Simulation summary

compound	space group	case	method	atomic volume [Å³/atom]	expt.
orthorhombic ordered GaP$_{0.25}$As$_{0.75}$	Amm2, orthorhombic	+1.5% equibiaxial strain in (001)	PET-OMat-S (machine-learned potential)	23.4	-
rhombohedral SnSi$_{5}$C$_{6}$	R3, rhombohedral	-1.6% equibiaxial strain in (0001)	GGA-PBEsol	10.9	-
tetragonal TiCoGa$_{5}$	P4/mmm, tetragonal	at 6 GPa	GGA-PBE	14.8	-
rhombohedral Ga$_{5}$AlAs$_{6}$	R3, rhombohedral	+3.6% equibiaxial strain in (0001)	GGA-PBEsol	24.0	-
orthorhombic MnCoNi$_{6}$	Pmm2, orthorhombic	uniaxial strain ε = -1% along [010]	MEAM (force field)	11.1	-
V2WTiO8	Pm	-	GGA-PBEsol	10.3	-
theta-dinickel silicide	-	at 10 GPa	GGA-PBE	10.5	Ni2Si (P63/mmc) at ambient pressure: volume = 10.51 Å³/atom (diffraction)
trigonal Sn$_{4}$C$_{3}$Ge	P3m1, trigonal	-	PET-MAD-S 1.6 (machine-learned potential)	18.6	-
orthorhombic VTi$_{3}$Si$_{4}$	Pmmm, orthorhombic	+1% equibiaxial strain in (001)	MACE-MPA-0 (machine-learned potential)	14.2	-
rhombohedral BiLaO$_{3}$	R3c, rhombohedral	-	vdW-DF-C09	16.8	-
cubic ordered SnSe$_{0.75}$S$_{0.25}$	Pm$\bar{3}$m, cubic	-	CHGNet 0.3.0 (machine-learned potential)	27.1	-
beta-tridymite SiO2	P63/mmc	-2.4% uniaxial strain along [11-20]	Vashishta (force field)	16.9	unstrained SiO2 (P63/mmc): volume = 15.23 Å³/atom (diffraction)
RhCuAl2	P4/mmm	-	GGA-PBEsol	13.1	-
hexagonal TaTi$_{2}$C$_{3}$	P$\bar{6}$m2, hexagonal	-	GGA-PBEsol	12.2	-
rhombohedral V$_{3}$Sb$_{2}$	R$\bar{3}$m, rhombohedral	-2% equibiaxial strain in (0001)	r²SCAN	17.3	-
orthorhombic Zr$_{3}$SnO$_{8}$	Immm, orthorhombic	-	r2SCAN+D3(BJ)	12.6	-
ZrS2	P-3m1	-	PBE+D3(BJ)	21.8	-
monoclinic antimony trisulfide	C2/m, monoclinic	-	PBE+D3(BJ)	24.1	Sb2S3 (Pnma): volume = 24.36 Å³/atom (diffraction)
β-manganese pyrovanadate	C2/m, monoclinic	uniaxial strain ε = +2.4% along [010]	GGA-PBE	12.8	unstrained Mn2V2O7 (C2/m): volume = 12.85 Å³/atom (diffraction)
Mo	P63/mmc	-	GGA-PBEsol	15.6	Mo (Im-3m): volume = 15.57 Å³/atom (diffraction)
dhcp aluminum	P6$_{3}$/mmc, hexagonal	+3% equibiaxial strain in (0001)	r²SCAN	16.5	unstrained Al (Fm-3m): volume = 16.41 Å³/atom (diffraction)
orthorhombic ordered InAs$_{0.75}$Sb$_{0.25}$	Fmm2, orthorhombic	-	GGA-PBEsol	29.8	-
B1 strontium sulfide	-	-	GGA-PBE	27.9	volume = 27.26 Å³/atom (diffraction)
cubic ordered Si$_{0.625}$Ge$_{0.375}$	P$\bar{4}$3m, cubic	-	PET-OMat-S (machine-learned potential)	21.5	-